Simulation summary

MACE-MPA-0 (machine-learned potential) gives CoRu2Nb [P4/mmm] (remark: without LO-TO splitting) a highest phonon wavenumber at q = 0 (without LO–TO splitting) of 192 1/cm.
When unstrained InCuO2 (3-layer polytype, R-3m) is measured, the highest zone-centre phonon is 678 cm⁻¹ (powder, Raman). PBEsol gives 3R-InCuO2 (biaxial ε∥ = +1.5%, (11-20) plane) (remark: without LO-TO splitting) a highest phonon wavenumber at q = 0 (without LO–TO splitting) of 630 1/cm.
PBE gives L10 ZnPt [P4/mmm] (remark: without LO-TO splitting) a highest phonon wavenumber at q = 0 (without LO–TO splitting) of 190 1/cm.
PBE gives ZrSrN2 [R-3m] (remark: without LO-TO splitting) a highest phonon wavenumber at q = 0 (without LO–TO splitting) of 573 1/cm.
PET-MAD-S 1.6+D3(BJ) (machine-learned potential) predicts that AlSc2YN4 [P2/m] (remark: without LO-TO splitting) has a highest phonon wavenumber at q = 0 (without LO–TO splitting) of 704 1/cm.
PBE predicts that Pb2InCsF6 [R3] (remark: doubtful; without LO-TO splitting) has a highest phonon wavenumber at q = 0 (without LO–TO splitting) of 374 1/cm.
PBE predicts that LaRbS2 [R-3m] (biaxial ε∥ = -2%, (0001) plane) (remark: without LO-TO splitting) has a highest phonon wavenumber at q = 0 (without LO–TO splitting) of 243 1/cm.
PET-MAD-S 1.6 (machine-learned potential) gives SnGe3Si [R3m] (remark: without LO-TO splitting) a highest phonon wavenumber at q = 0 (without LO–TO splitting) of 388 1/cm.
SevenNet-0 (machine-learned potential) predicts that VHf2CN2 [P-3m1] (remark: without LO-TO splitting) has a highest phonon wavenumber at q = 0 (without LO–TO splitting) of 553 1/cm.
LDA predicts that CdZnO2 [P-4m2] (+2.4% biaxial strain in the (001) plane) (remark: without LO-TO splitting) has a highest phonon wavenumber at q = 0 (without LO–TO splitting) of 505 1/cm.
LDA gives PbGe2C [P3m1] (remark: without LO-TO splitting) a highest phonon wavenumber at q = 0 (without LO–TO splitting) of 706 1/cm.
PBEsol predicts that FeMgF4 [Cmmm] (under uniaxial strain of -0.75% in the [001] direction) (remark: without LO-TO splitting) has a highest phonon wavenumber at q = 0 (without LO–TO splitting) of 511 1/cm.
PBEsol predicts that hcp Y [P6_3/mmc] (remark: without LO-TO splitting) has a highest phonon wavenumber at q = 0 (without LO–TO splitting) of 151 1/cm.
PBEsol gives Cd2SeS [P-4m2] (biaxial ε∥ = +0.75%, (001) plane) (remark: without LO-TO splitting) a highest phonon wavenumber at q = 0 (without LO–TO splitting) of 251 1/cm.
MACE-MPA-0 (machine-learned potential) gives Al2Zn3Ge3N8 [Pm] (remark: without LO-TO splitting) a highest phonon wavenumber at q = 0 (without LO–TO splitting) of 801 1/cm.
PET-OMat-S (machine-learned potential) gives Pd6LiNa [C2/m] (remark: without LO-TO splitting) a highest phonon wavenumber at q = 0 (without LO–TO splitting) of 342 1/cm.